Calculated properties

Formula & Symmetry & System & Functional & Curie temperature by linear response [K] & expt. \\
\hline
Ta3MnFe2 & P4/mmm & transition: Curie & r²SCAN linear response, Monte Carlo & 415 & - \\
Y2FeGa6 & Fm-3m & transition: Curie & PBE linear response, Monte Carlo & 173 & - \\
AgMnTe2 & I-42d & transition: Curie & PBE linear response, Monte Carlo & 387 & - \\
K2NiF4-type Sr2FeO4 & - & transition: Curie & PBE+U linear response, Monte Carlo & 284 & - \\
Sr2CrOsO6 & R-3 & transition: Curie & r²SCAN linear response, Monte Carlo & 565 & Curie temperature = 725 K \\
Mn2GeRuO6 & R3 & transition: Curie & r²SCAN linear response, Monte Carlo & 374 & - \\
FePd3 & P63/mmc & transition: Curie & PBE linear response, Monte Carlo & 534 & FePd3 (Cu3Au type, Pm-3m): Curie temperature = 540 K \\
Heusler Co2HfSn & Fm-3m & transition: Curie & r²SCAN linear response, Monte Carlo & 624 & Curie temperature = 394 K (L2_1) \\
Fe3Ni & Fm-3m & transition: Curie & PBE linear response, Monte Carlo & 1026 & - \\
NaSrFe2O6 & Fm-3m & transition: Curie & r²SCAN linear response, Monte Carlo & 741 & - \\
MnNi2Zn2 & P4/m & transition: Curie & r²SCAN linear response, Monte Carlo & 519 & - \\
Ba2MnReO6 & Fm-3m & transition: Curie & r²SCAN linear response, Monte Carlo & 242 & Curie temperature = 110 K \\
thiospinel CuFeCr4S8 & - & transition: Curie & r²SCAN linear response, Monte Carlo & 348 & Fe0.5Cu0.5Cr2S4 (alloy, spinel, Fd-3m): Curie temperature = 360 K \\
MnV3O6 & P1 & transition: Curie & PBE+U linear response, Monte Carlo & 169 & - \\
FeVF6 & R-3 & transition: Curie & r²SCAN linear response, Monte Carlo & 217 & - \\
MnCo3C & Pm-3m & transition: Curie & r²SCAN linear response, Monte Carlo & 888 & - \\
Ba2CrRuO6 & P63mc & transition: Curie & r²SCAN linear response, Monte Carlo & 626 & - \\
Ni3OsO6 & R3 & transition: Curie & r²SCAN linear response, Monte Carlo & 517 & - \\